Ag2CuSbS4 in I-42m / r²SCAN / volume per atom: 22.4 Å³ per atom
Fe2Ni2Al in R-3m / PET-OMat-S (machine-learned potential) / volume per atom: 11.7 Å³ per atom
ordered In0.2Ga0.8P in R3m, uniaxial [0001] strain of -2% / MACE-MPA-0 (machine-learned potential) / volume per atom: 21.8 Å³ per atom
B19 VPt in Pmma / GGA-PBEsol / volume per atom: 13.8 Å³ per atom; vs measured: VPt (P4/mmm): volume 14.08 Å³/atom (diffraction)
Mg2LaZn2 in I4/mmm, -2% (110) biaxial strain / LDA / volume per atom: 21.1 Å³ per atom
LaHf2Zn3In6 in C2/m / MACE-MPA-0 (machine-learned potential) / volume per atom: 21.9 Å³ per atom
LaLuO3 in P3m1 / PET-OMat-S (machine-learned potential) / volume per atom: 14.7 Å³ per atom
ordered CaZn0.5Hg0.5As in Cm / r²SCAN / volume per atom: 24.2 Å³ per atom
ScSb3Se2Te4 in Pm / HSE06+D3(BJ) / volume per atom: 28.3 Å³ per atom
AlB2-type CaSi2 in P6/mmm, at 2.5 GPa / LDA / volume per atom: 18.7 Å³ per atom; vs measured: CaSi2 (P-3m1) at ambient pressure: volume 22.25 Å³/atom (diffraction)
Na2LiRhH6 in P-3m1, -0.8% (0001) biaxial strain / AM05 / volume per atom: 11.6 Å³ per atom
Ga4AlAs3Sb2 in R3m, +1.2% biaxial strain in the (10-10) plane / r²SCAN / volume per atom: 25.6 Å³ per atom
Tl3Cd2Cl7 in I4/mmm / GGA-PBEsol / volume per atom: 28.1 Å³ per atom
ZnGa4P4S in R3m, +1.5% (11-20) biaxial strain / r²SCAN / volume per atom: 20.6 Å³ per atom
V8Ir in I4/mmm / SCAN+rVV10 / volume per atom: 13.0 Å³ per atom
ScZrW4 in F-43m / PET-OMAD-S (machine-learned potential) / volume per atom: 18.1 Å³ per atom